{"compound": "BaSrSn2Se4", "space_group": "P2/m, monoclinic", "method": "DD-PBE0", "computed lowest direct band-gap energy E_dir [eV]": 1.521}
{"compound": "Pb4CdS4Te", "space_group": "I4/m, tetragonal", "method": "HSE", "computed lowest direct band-gap energy E_dir [eV]": 1.527}
{"compound": "hexagonal strontium nickelate", "system": "[1-100] axis strained uniaxially by +3%", "method": "HISS", "computed lowest direct band-gap energy E_dir [eV]": 3.862}
{"compound": "Ga3BAs4", "space_group": "Cm", "method": "HSE", "computed lowest direct band-gap energy E_dir [eV]": 1.141}
{"compound": "SnPbGe4Si10", "space_group": "Amm2, orthorhombic", "method": "TASK", "computed lowest direct band-gap energy E_dir [eV]": 0.856}
{"compound": "magnesium zirconate", "space_group": "P4mm, tetragonal", "method": "rev-vdW-DF2", "computed lowest direct band-gap energy E_dir [eV]": 2.556}
{"compound": "C6H12N2PdS4", "space_group": "P-1", "system": "at 1.5 GPa", "method": "HSE06+D3", "computed lowest direct band-gap energy E_dir [eV]": 3.521}
{"compound": "Ge6Se5Te", "space_group": "C2/m, monoclinic", "method": "r2SCANh", "computed lowest direct band-gap energy E_dir [eV]": 0.466}
{"compound": "MgTiN2", "space_group": "R-3m, rhombohedral", "method": "GGA-PBEsol", "computed lowest direct band-gap energy E_dir [eV]": 1.437}
{"compound": "ZnGaNO", "space_group": "Pca21, orthorhombic", "system": "[100] axis strained uniaxially by +3%", "method": "GGA-PBEsol", "computed lowest direct band-gap energy E_dir [eV]": 1.184}
{"compound": "RhSnTe", "space_group": "P21/c, monoclinic", "system": "at a pressure of 1 GPa", "method": "M05-2X", "computed lowest direct band-gap energy E_dir [eV]": 2.725}
{"compound": "Ga2PAs", "space_group": "Cm, monoclinic", "system": "biaxial ε_∥ = +2%, (010) plane", "method": "HSE", "computed lowest direct band-gap energy E_dir [eV]": 1.619, "experiment": "GaP0.5As0.5 (alloy, F-43m): smallest direct gap 2.04 eV (polycrystal, 1e+17 carriers per cm³, 300 K, electroreflectance)"}
{"compound": "Mg2TiSiN4", "space_group": "Pmn21, orthorhombic", "system": "biaxial ε_∥ = +1%, (001) plane", "method": "HSE", "computed lowest direct band-gap energy E_dir [eV]": 4.356, "ΔE vs. the undeformed cell [meV per atom]": 2.017, "avg. in-plane stress (+ = tension) [GPa]": 2.914}
{"compound": "LaAgSeSO8", "space_group": "P3m1, trigonal", "method": "DFT-LDA", "computed lowest direct band-gap energy E_dir [eV]": 2.856}
{"compound": "RuIn3", "space_group": "P42/mnm, tetragonal", "method": "HSE", "computed lowest direct band-gap energy E_dir [eV]": 1.134}
{"compound": "scandium aluminate", "space_group": "R-3, rhombohedral", "method": "GW (G0W0 from PBE)", "computed lowest direct band-gap energy E_dir [eV]": 7.100}
{"compound": "SiGeC2", "space_group": "P3m1, trigonal", "method": "r²SCAN", "computed lowest direct band-gap energy E_dir [eV]": 3.672}
{"compound": "CdI2-type silicon disulfide", "system": "at a pressure of 2 GPa", "method": "M06-2X", "computed lowest direct band-gap energy E_dir [eV]": 5.157}
{"compound": "zirconium pentatelluride", "space_group": "Cmcm, orthorhombic", "system": "[001] axis strained uniaxially by +1.5%", "method": "revPBE0", "computed lowest direct band-gap energy E_dir [eV]": 0.531, "experiment": "unstrained ZrTe5 (Cmcm): band gap 0.04 eV (255 K, ARPES)"}
{"compound": "Pb7STe6", "space_group": "C2/m", "method": "N12-SX", "computed lowest direct band-gap energy E_dir [eV]": 1.125}
{"compound": "potassium hexafluorophosphate", "space_group": "R-3, rhombohedral", "system": "+5.4% [0001]/[11-20] shear strain", "method": "GW (G0W0 from r2SCAN)", "computed lowest direct band-gap energy E_dir [eV]": 12.69}
{"compound": "LaMoN3", "space_group": "Ama2, orthorhombic", "system": "at the lattice parameters of YMoN3", "method": "DD-r2SCANH", "computed lowest direct band-gap energy E_dir [eV]": 2.293, "median optical transition energy [eV]": 6.169}
{"compound": "quartz-type germania", "system": "[0001] axis strained uniaxially by -3%", "method": "HSE", "computed lowest direct band-gap energy E_dir [eV]": 5.652, "experiment": "unstrained GeO2 (hexagonal, quartz type, P3121): band gap 6.6 eV"}
{"compound": "SrBi2HfO6", "space_group": "R3, rhombohedral", "method": "HSE", "computed lowest direct band-gap energy E_dir [eV]": 4.368, "median optical transition energy [eV]": 8.018}